Formula	Space group	Functional	Result	observed
CsCuS4	P2_12_12_1	DFT-HSE06	calculated minimum direct band gap 2.88 eV; calculated E_g (with SOC) 2.84 eV	-
CaZn(CO3)2	R-3	DFT-HSE06	calculated minimum direct band gap 7.09 eV; D_calc 3.46 g/cm3; E_hull (compound itself excluded from the hull) 11 meV per atom	density = 3.45 g/cm³ (minrecordite)
BaCuSeF	P4/nmm	DFT-HSE06	calculated minimum direct band gap 2.54 eV	band gap = 3.0 eV (P4/nmm, 298 K, bulk, undoped)
Lu6WO12	R-3	DFT-HSE06	calculated minimum direct band gap 4.42 eV	-
MgHg4Te5	I-4	HSE06+D3	calculated minimum direct band gap 0.76 eV; calculated E_g (with SOC) 0.47 eV; D_calc 7.34 g/cm3; E_hull (compound itself excluded from the hull) 22 meV per atom	-
RbVN2	I-42d	DFT-HSE06	calculated minimum direct band gap 1.46 eV; calculated E_g (with SOC) 1.38 eV	-
Mg2ZnS3	Cc	DFT-HSE06	calculated minimum direct band gap 4.10 eV	-
In3AlP4	P-43m	DFT-HSE06	calculated minimum direct band gap 2.01 eV; calculated E_g (with SOC) 1.98 eV	In3AlP4 (alloy, P63mc): band gap = 2.05 eV (nanostructure, 300 K, cathodoluminescence)